We ran optB88-vdW on tetragonal BaAgGa3 (I4mm) and found that its frequency of the lowest Γ-point optical mode (negative values denote imaginary frequencies) is 65.28 cm^-1.

We ran hybrid DFT (HSE06) on cubic SiN2 (Pa-3) (uniaxial strain ∥ [111]: +1%) and found that its computed band gap Eg is 6.56 eV.

When Ba2HgTe2F2 (P-4m2) is calculated with SevenNet-0 (machine-learned potential), the frequency of the lowest Γ-point optical mode (negative values denote imaginary frequencies) is 26.47 cm^-1.

When D019 Fe3Sn (P63/mmc) (+2.4% biaxial strain in the (0001) plane) is calculated with DFT (LDA), the electronic density of states near the Fermi level (within about 0.2 eV) is 0.977 states/eV per atom, the electron spin polarization in an energy window around EF is -28.35 %, the largest single-site spin moment (m_max) is 2.042 Bohr magnetons, the strain energy is 12.25 meV/atom and the mean biaxial stress (tension positive) is 5.769 GPa. In experiments on unstrained Fe3Sn (P63/mmc), the ordered moment is 2.27 μB (single crystal, for Fe, 2 K, SQUID saturation magnetisation per Fe).

We ran MACE-MPA-0 (machine-learned potential) on tetragonal CoMn3Ni4 (P4/mmm) (remark: not the ground state) and found that its volume per atom is 11.7 Å³ per atom.

When orthorhombic ordered Si0.5Ge0.5 (Amm2) (shear strain of +3% between the [100] and [001] directions) is calculated with GFN1-xTB (tight binding) (remark: doubtful: the gap is so narrow that the bands may be crossed or inverted), the computed band gap Eg is 0.12 eV. In the lab, Si0.5Ge0.5 (alloy, amorphous) shows an optical gap of 1.45 eV (film, hydrogenated a-Si,Ge:H, about 50 at.% Ge, glow discharge, Tauc plot).

We ran hybrid DFT (HSE06) on trigonal CsKPdC2 (P3m1) (keeping the RbKPdC2 lattice) and found that its computed lowest direct band-gap energy E_dir is 2.657 eV.

When 3R-NbSe2 (R3m) ((0001)-plane biaxial strain: -1%) is calculated with DFT (LDA), the volume per atom is 20.3 Å³ per atom. Experiment gives unstrained NbSe2 (R3m) a volume of 21.62 Å³/atom (diffraction).